DFT results

With DFT (PBEsol), we obtain for cubic LiPdIn2 (Fm-3m) a volume per atom of 17 A^3/atom. With DFT (PBEsol), we obtain for rhombohedral Hf2ZrV2O10 (R3m) a volume per atom of 10 A^3/atom. Calculations on tetragonal BaAl4 (I4/mmm) (+4.5% biaxial strain in the (001) plane) with DFT (PBE) yield a volume per atom of 25 A^3/atom. Calculations on orthorhombic ordered In0.75Ga0.25P0.25As0.75 (Pmm2) (-1.5% uniaxial strain along [100]) with DFT (PBEsol) yield a volume per atom of 26 A^3/atom. Calculations on zinc-blende indium phosphide (F-43m) with DFT (PBE) yield a volume per atom of 27 A^3/atom. Experimentally, it has a volume of 25.41 Å³/atom (diffraction). With PET-OMat-S (machine-learned potential), we obtain for BaAg2O2 (I41/amd) (+0.5% biaxial strain in the (110) plane) a volume per atom of 19 A^3/atom. Calculations on rhombohedral bismuth telluride (R-3m) (-1.6% biaxial strain in the (0001) plane) with DFT-LDA yield a volume per atom of 33 A^3/atom. As measured, unstrained Bi2Te3 (R-3m) has a volume of 33.95 Å³/atom (diffraction). With DFT (PBEsol), we obtain for cubic perovskite strontium titanate (+2.4% uniaxial strain along [111]) a volume per atom of 12 A^3/atom. In experiments on unstrained SrTiO3 (Pm-3m), the volume is 11.91 Å³/atom (diffraction). Calculations on monoclinic ordered Ge2.5Si0.5N4 (Pm) with PET-MAD-S 1.6 (machine-learned potential) yield a volume per atom of 12 A^3/atom. Calculations on MnP-type NiSi (Pnma) (-1.2% biaxial strain in the (100) plane) with DFT (PBE) yield a volume per atom of 12 A^3/atom. As measured, unstrained NiSi (Pnma) has a volume of 12.09 Å³/atom (diffraction). Calculations on tetragonal ordered SnSe0.5Te0.5 (P4/mmm) (+1.5% biaxial strain in the (100) plane) with DFT-LDA yield a volume per atom of 28 A^3/atom. With PET-OMat-S (machine-learned potential), we obtain for monoclinic Co3Ni2Si10 (C2/m) (-4.5% biaxial strain in the (001) plane) a volume per atom of 12 A^3/atom. Calculations on hexagonal Cs2Zn3N2Se (P6/mmm) with MACE-MPA-0+D3(BJ) (machine-learned potential) yield a volume per atom of 28 A^3/atom. With DFT (PBEsol), we obtain for tetragonal W2CuNiAl8 (P4/mmm) a volume per atom of 17 A^3/atom. With DFT-LDA, we obtain for hcp tantalum (P6_3/mmc) a volume per atom of 18 A^3/atom. Experiment gives Ta (P-421m) a volume of 18.41 Å³/atom (diffraction). With DFT-LDA, we obtain for vacancy-ordered double perovskite potassium hexachlorotitanate a volume per atom of 23 A^3/atom. In the lab, it shows a volume of 26.08 Å³/atom (diffraction). Calculations on Rh2As (Fm-3m) with optB86b-vdW yield a volume per atom of 16 A^3/atom. With DFT (PBEsol), we obtain for Y3Hf3CoHg2 (Amm2) (-0.8% uniaxial strain along [010]) a volume per atom of 23 A^3/atom. With PET-MAD-S 1.6+D3(BJ) (machine-learned potential), we obtain for tetragonal BaBiS2F (P4/nmm) a volume per atom of 24 A^3/atom. Calculations on trigonal Cu6SeO5 (P3m1) (at 1.5 GPa) with MACE-MPA-0 (machine-learned potential) yield a volume per atom of 13 A^3/atom. Calculations on monoclinic MnZn5O6 (Cm) with MACE-MPA-0 (machine-learned potential) (remark: not the ground state) yield a volume per atom of 13 A^3/atom. With DFT-LDA, we obtain for trigonal ReMoS2Te2 (P3m1) a volume per atom of 20 A^3/atom. Calculations on monoclinic TiTaCr2N4 (P2/m) (at 2.5 GPa) with PET-OMat-S (machine-learned potential) yield a volume per atom of 9 A^3/atom. With DFT (PBE), we obtain for tetragonal CoAgAl (I4mm) (+0.8% uniaxial strain along [001]) a volume per atom of 14 A^3/atom.